Calculated properties

Formula	Space group	System	Theory	Remark	Result	expt.
Pd2Si	Fm-3m	-	GGA-PBE	-	mean density of states in a window of roughly ±0.2 eV centred on EF 0.580 states/eV per atom; Fermi-surface average of vF 5.539 10⁵ m/s	-
HfWMoC2	R3m	on the lattice of TiWMoC2	optB88-vdW	-	mean density of states in a window of roughly ±0.2 eV centred on EF 0.640 states/eV per atom	-
TaWCSi	P3m1, trigonal	-	GGA-PBEsol	-	mean density of states in a window of roughly ±0.2 eV centred on EF 0.592 states/eV per atom; Fermi-surface average of vF 3.312 10⁵ m/s; G_VRH 119.5 GPa; Young's modulus (Voigt–Reuss–Hill average) 311.5 GPa; elastic modulus C11 359.9 GPa; elastic modulus C12 215.5 GPa	-
Ti2TaC2N	P-3m1	-	optB88-vdW	-	mean density of states in a window of roughly ±0.2 eV centred on EF 0.349 states/eV per atom	-
Cu2Ru	I4/mmm, tetragonal	-	LDA	-	mean density of states in a window of roughly ±0.2 eV centred on EF 0.801 states/eV per atom; Fermi-surface average of vF 4.253 10⁵ m/s	-
WSi3C4	P3m1	-	rSCAN	-	mean density of states in a window of roughly ±0.2 eV centred on EF 0.216 states/eV per atom	-
L12 LuAl3	Pm-3m	-	revPBE	-	mean density of states in a window of roughly ±0.2 eV centred on EF 0.312 states/eV per atom	-
tin arsenide	I4mm, tetragonal	-	LDA	-	mean density of states in a window of roughly ±0.2 eV centred on EF 0.255 states/eV per atom; Fermi-surface average of vF 13.78 10⁵ m/s	-
IrRu	P-3m1, trigonal	-	GGA-PBE	-	mean density of states in a window of roughly ±0.2 eV centred on EF 0.889 states/eV per atom; Fermi-surface average of vF 5.211 10⁵ m/s	-
Ti3SiCN3	P4mm	-	r2SCAN+SOC	-	mean density of states in a window of roughly ±0.2 eV centred on EF 0.286 states/eV per atom	-
HfTiC2	P4/mmm, tetragonal	-	GGA-PBE	-	mean density of states in a window of roughly ±0.2 eV centred on EF 0.149 states/eV per atom	-
NiCoW2	Pmmm, orthorhombic	-	GGA-PBEsol	-	mean density of states in a window of roughly ±0.2 eV centred on EF 0.668 states/eV per atom; Fermi-surface average of vF 3.950 10⁵ m/s; G_VRH 133.1 GPa; Young's modulus (Voigt–Reuss–Hill average) 347.3 GPa; directionally averaged bare plasma frequency 5.649 eV; (ρλ)_avg over directions 8.977 10⁻¹⁶ Ω m²	-
hexagonal close-packed zirconium	-	-	r²SCAN	-	mean density of states in a window of roughly ±0.2 eV centred on EF 0.853 states/eV per atom; Fermi-surface average of vF 3.715 10⁵ m/s; directionally averaged bare plasma frequency 4.062 eV; basal-plane Drude plasma energy ħω_p 3.938 eV; unscreened plasma frequency along c 4.300 eV; (ρλ)_avg over directions 14.54 10⁻¹⁶ Ω m²	-
cubic niobium carbide	-	under 5 GPa pressure	r²SCAN	-	mean density of states in a window of roughly ±0.2 eV centred on EF 0.340 states/eV per atom; Fermi-surface average of vF 8.704 10⁵ m/s	-
NbTaV2C4	P4/mmm, tetragonal	-	GGA-PBE	-	mean density of states in a window of roughly ±0.2 eV centred on EF 0.520 states/eV per atom	-
L12 MgAg3	-	-	r²SCAN	doubtful	mean density of states in a window of roughly ±0.2 eV centred on EF 0.269 states/eV per atom	-
TiNbAlC	P-6m2	-	GGA-PBEsol	-	mean density of states in a window of roughly ±0.2 eV centred on EF 0.348 states/eV per atom; G_VRH 120.6 GPa; Young's modulus (Voigt–Reuss–Hill average) 292.4 GPa; elastic modulus C11 332.1 GPa; elastic modulus C12 94.28 GPa; elastic modulus C13 95.60 GPa	-
B1 zirconium nitride	-	-	GGA-PBEsol	-	mean density of states in a window of roughly ±0.2 eV centred on EF 0.321 states/eV per atom; Fermi-surface average of vF 10.48 10⁵ m/s; G_VRH 159.3 GPa; Young's modulus (Voigt–Reuss–Hill average) 399.4 GPa; elastic modulus C11 577.8 GPa; elastic modulus C12 115.7 GPa	shear modulus 153 GPa (rock salt, average shear modulus), Young's modulus 500 GPa (cubic), C11 471 GPa (rock salt), C12 88 GPa (295 K, neutron scattering)
Ba	Im-3m	+2.4% uniaxial strain along [111]	GGA-PBEsol	-	mean density of states in a window of roughly ±0.2 eV centred on EF 1.236 states/eV per atom; Fermi-surface average of vF 3.863 10⁵ m/s; directionally averaged bare plasma frequency 2.940 eV; basal-plane Drude plasma energy ħω_p 2.908 eV; unscreened plasma frequency along c 3.004 eV; (ρλ)_avg over directions 23.74 10⁻¹⁶ Ω m²	-
NiAs-type SnCu	P63/mmc	+2% uniaxial strain along [0001]	r²SCAN	-	mean density of states in a window of roughly ±0.2 eV centred on EF 0.323 states/eV per atom; Fermi-surface average of vF 11.82 10⁵ m/s; directionally averaged bare plasma frequency 8.229 eV; basal-plane Drude plasma energy ħω_p 8.540 eV; unscreened plasma frequency along c 7.569 eV; (ρλ)_avg over directions 9.177 10⁻¹⁶ Ω m²	-
W3Nb2	R-3m	-	GGA-PBEsol	-	mean density of states in a window of roughly ±0.2 eV centred on EF 0.467 states/eV per atom; G_VRH 103.7 GPa; Young's modulus (Voigt–Reuss–Hill average) 274.9 GPa; elastic modulus C11 399.4 GPa; elastic modulus C12 187.6 GPa; elastic modulus C13 204.4 GPa	-
AuHf2	I4/mmm, tetragonal	-	GGA-PBE	-	mean density of states in a window of roughly ±0.2 eV centred on EF 0.364 states/eV per atom; Fermi-surface average of vF 4.976 10⁵ m/s	-
MoW2	I4/mmm, tetragonal	-	GGA-PBE	-	mean density of states in a window of roughly ±0.2 eV centred on EF 0.516 states/eV per atom; Fermi-surface average of vF 7.245 10⁵ m/s	-
tetragonal lanthanum dicarbide	-	under biaxial strain of +2% in the (001) plane	GGA-PBEsol	-	mean density of states in a window of roughly ±0.2 eV centred on EF 0.345 states/eV per atom; Fermi-surface average of vF 7.206 10⁵ m/s; directionally averaged bare plasma frequency 5.659 eV; basal-plane Drude plasma energy ħω_p 5.144 eV; unscreened plasma frequency along c 6.570 eV; (ρλ)_avg over directions 12.42 10⁻¹⁶ Ω m²	-